{"compound": "MoO(PO4)", "space_group": "P-1", "method": "r²SCAN+U", "largest sphere-integrated spin magnetisation [μ_B]": 0.43}
{"compound": "Rb2AgCrS4", "space_group": "Fddd", "method": "r²SCAN+rVV10", "largest sphere-integrated spin magnetisation [μ_B]": 1.08}
{"compound": "CaFeP4O12", "space_group": "C2/c", "method": "r²SCAN+U", "largest sphere-integrated spin magnetisation [μ_B]": 3.47, "avg. spin splitting (VBM − 1 eV to VBM) [eV]": 0.002, "splitting between spin-up and spin-down bands averaged over the bottom 1 eV of empty states [eV]": 0.010, "relative energy of the lowest-lying non-altermagnetic spin structure (lowest altermagnet taken as zero) [meV per magnetic atom]": 0.0}
{"compound": "CoCuGa2", "space_group": "P4/mmm", "method": "DFT (r2SCAN)", "largest sphere-integrated spin magnetisation [μ_B]": 0.99}
{"compound": "ScHf2Mn9", "space_group": "P1", "method": "DFT (r2SCAN)", "largest sphere-integrated spin magnetisation [μ_B]": 3.55}
{"compound": "CrRh4CuGa2", "space_group": "P4/mmm", "method": "DFT (r2SCAN)", "largest sphere-integrated spin magnetisation [μ_B]": 2.63}
{"compound": "NaCa2PuTe4", "space_group": "P2/m", "method": "r²SCAN+rVV10", "largest sphere-integrated spin magnetisation [μ_B]": 4.97}
{"compound": "AgCrZrSe4", "space_group": "Imma", "method": "DFT (r2SCAN)", "largest sphere-integrated spin magnetisation [μ_B]": 2.96, "relative energy of the lowest-lying non-altermagnetic spin structure (lowest altermagnet taken as zero) [meV per magnetic atom]": -38}
{"compound": "Sr2Co(BO3)2", "space_group": "C2/m", "method": "r²SCAN+U", "largest sphere-integrated spin magnetisation [μ_B]": 2.63}
{"compound": "FeSe2O5", "space_group": "C2/c", "method": "r²SCAN+U", "largest sphere-integrated spin magnetisation [μ_B]": 3.50}
{"compound": "ordered Hf0.5Ti0.5F3", "space_group": "R-3m", "method": "r²SCAN+U", "largest sphere-integrated spin magnetisation [μ_B]": 1.41}
{"compound": "LaFe6Si6", "space_group": "P6/mmm", "method": "DFT (r2SCAN)", "largest sphere-integrated spin magnetisation [μ_B]": 2.39, "relative energy of the lowest-lying non-altermagnetic spin structure (lowest altermagnet taken as zero) [meV per magnetic atom]": -290}
{"compound": "LiEuPSe4", "space_group": "Ama2", "method": "r²SCAN+rVV10", "largest sphere-integrated spin magnetisation [μ_B]": 6.83, "relative energy of the lowest-lying non-altermagnetic spin structure (lowest altermagnet taken as zero) [meV per magnetic atom]": -0.9}
{"compound": "Mg3FePt12", "space_group": "P4/mmm", "method": "DFT (r2SCAN)", "largest sphere-integrated spin magnetisation [μ_B]": 3.55}
{"compound": "NiPt8", "space_group": "I4/mmm", "method": "DFT (r2SCAN)", "largest sphere-integrated spin magnetisation [μ_B]": 1.19, "relative energy of the lowest-lying non-altermagnetic spin structure (lowest altermagnet taken as zero) [meV per magnetic atom]": -28}
{"compound": "Fe3PtSb8", "space_group": "P2/m", "method": "DFT (r2SCAN)", "largest sphere-integrated spin magnetisation [μ_B]": 2.09}
{"compound": "Ra2CuAmO6", "space_group": "I4/mmm", "method": "r²SCAN+U", "largest sphere-integrated spin magnetisation [μ_B]": 3.28}
{"compound": "CrW2Se4S2", "space_group": "Pc", "method": "r²SCAN+rVV10", "largest sphere-integrated spin magnetisation [μ_B]": 1.94}
{"compound": "URuSb2", "space_group": "P4/nmm", "method": "DFT (r2SCAN)", "largest sphere-integrated spin magnetisation [μ_B]": 2.30}
{"compound": "Rh2VSn", "space_group": "I4/mmm", "method": "DFT (r2SCAN)", "largest sphere-integrated spin magnetisation [μ_B]": 1.80}
{"compound": "CeRhIn5", "space_group": "P4/mmm", "method": "DFT (r2SCAN)", "largest sphere-integrated spin magnetisation [μ_B]": 0.96, "expt.": "ordered moment 0.75 μB (for Ce)"}
{"compound": "Ta3Co", "space_group": "Pm-3n", "method": "DFT (r2SCAN)", "largest sphere-integrated spin magnetisation [μ_B]": 0.94, "relative energy of the lowest-lying non-altermagnetic spin structure (lowest altermagnet taken as zero) [meV per magnetic atom]": -15}
{"compound": "CrAu6Ga", "space_group": "Fmmm", "method": "DFT (r2SCAN)", "largest sphere-integrated spin magnetisation [μ_B]": 3.65}
{"compound": "MnRu", "space_group": "Pnma", "method": "DFT (r2SCAN)", "largest sphere-integrated spin magnetisation [μ_B]": 3.45, "relative energy of the lowest-lying non-altermagnetic spin structure (lowest altermagnet taken as zero) [meV per magnetic atom]": -103}
{"compound": "YScMn2Si2", "space_group": "P4mm", "method": "DFT (r2SCAN)", "largest sphere-integrated spin magnetisation [μ_B]": 3.44, "avg. spin splitting (VBM − 1 eV to VBM) [eV]": 0.044, "splitting between spin-up and spin-down bands averaged over the bottom 1 eV of empty states [eV]": 0.053, "max. current spin polarization P_max [%]": 31, "relative energy of the lowest-lying non-altermagnetic spin structure (lowest altermagnet taken as zero) [meV per magnetic atom]": 16}
{"compound": "BaMg2MnTe4", "space_group": "Cmcm", "method": "r²SCAN+rVV10", "largest sphere-integrated spin magnetisation [μ_B]": 4.19}
{"compound": "La2FeInO6", "space_group": "P21/c", "method": "r²SCAN+U", "largest sphere-integrated spin magnetisation [μ_B]": 4.01, "relative energy of the lowest-lying non-altermagnetic spin structure (lowest altermagnet taken as zero) [meV per magnetic atom]": -1.1}
{"compound": "La2CuO4", "space_group": "Cmce", "method": "r²SCAN+U", "largest sphere-integrated spin magnetisation [μ_B]": 0.60, "avg. spin splitting (VBM − 1 eV to VBM) [eV]": 0.004, "splitting between spin-up and spin-down bands averaged over the bottom 1 eV of empty states [eV]": 0.00, "relative energy of the lowest-lying non-altermagnetic spin structure (lowest altermagnet taken as zero) [meV per magnetic atom]": 0.0, "expt.": "ordered moment 0.5 μB (for Cu, neutron diffraction)"}
{"compound": "CdPuO4", "space_group": "Cmmm", "method": "r²SCAN+U", "largest sphere-integrated spin magnetisation [μ_B]": 1.96}
{"compound": "RbK2PtO4", "space_group": "I-4m2", "method": "DFT (r2SCAN)", "largest sphere-integrated spin magnetisation [μ_B]": 0.85}
{"compound": "BaCo8P4", "space_group": "I4/m", "method": "DFT (r2SCAN)", "largest sphere-integrated spin magnetisation [μ_B]": 1.05, "relative energy of the lowest-lying non-altermagnetic spin structure (lowest altermagnet taken as zero) [meV per magnetic atom]": -30}
{"compound": "MgCoGa", "space_group": "I4mm", "method": "DFT (r2SCAN)", "largest sphere-integrated spin magnetisation [μ_B]": 1.23}